First-principles data

According to DFT-LDA, a (112̄0)-oriented ordered Ta₀.₅Nb₀.₅C surface [P6̄m2, #187] (film thickness 3.7 Å) has a calculated energy gap of 0.00 eV. At the revPBE level, Sc₂Hf₂Cu₃Ag [I4mm, #107] shows a calculated energy gap of 0.00 eV. According to HSE06@PBE, a (101̄0)-oriented hexagonal ZnTe surface [P6₃mc, #186] (film thickness 7.5 Å) has a calculated energy gap of 2.54 eV. In the lab, ZnTe (P63mc) shows a band gap of 2.3 eV (nanostructure, micro-photoluminescence of single nanowires at room temperature). At the DFT (PBE) level, the (100) surface of CoAl6 [C2/m] (12.9 Å film) shows a calculated energy gap of 0.00 eV. According to HSE06@PBE, a 2D form of α-MoO₃ [Pnma, #62] (2 layers thick) has a calculated energy gap of 3.26 eV. In experiments on bulk MoO3 (orthorhombic alpha-MoO3, Pnma), the band gap is 3.2 eV. According to HSE06@PBE, the (001) facet of ferruccite (NaBF₄) [Cmcm, #63] (film thickness 10.4 Å) has a calculated energy gap of 10.04 eV. At the r²SCAN+D3(BJ)-ATM level, a 2D form of TiPBr [P3m1, #156] (1L nanosheet) shows a calculated energy gap of 1.60 eV. At the PBE0@PBE level, HfZrGe₄Si₂O₁₆ [C2/m, #12] shows a calculated energy gap of 4.41 eV.